Benchmark for fresnoite-type K2V3O8

### Lattice constant a
| source | value | notes |
|---|---|---|
| PBE+U | 9.025 Å | calculated |
| lab | 8.87 Å | fresnoite type, X-ray diffraction |

### Curie-Weiss temperature
| source | value | notes |
|---|---|---|
| r²SCAN+U | 1.4 K | calculated |
| lab | -17 K | along c, from the ⁵¹V NMR shift, on a single crystal |

### Lattice constant c
| source | value | notes |
|---|---|---|
| PBE+U | 5.501 Å | calculated |
| lab | 5.215 Å | fresnoite type, X-ray diffraction |
| lab | 5.2 Å | fresnoite structure, tetragonal, 300 K, diffraction |

### Band gap
| source | value | notes |
|---|---|---|
| HSE06 | 2.98 eV | calculated |
| r2SCAN | 1.21 eV | calculated |
| r²SCAN+U | 1.68 eV | calculated |
| r²SCAN+rVV10 | 1.17 eV | calculated |
| r²SCANh | 2.38 eV | calculated |
| lab | 0.5 eV | optical gap, in the basal plane, ab-plane reflectance with Kramers-Kronig analysis |

### Highest zone-center phonon (calculated without LO-TO splitting)
| source | value | notes |
|---|---|---|
| r²SCAN+U | 1009 cm⁻¹ | calculated |
| r2SCAN | 1011 cm⁻¹ | calculated |
| lab | 972 cm⁻¹ | fresnoite, single crystal, polarised Raman scattering |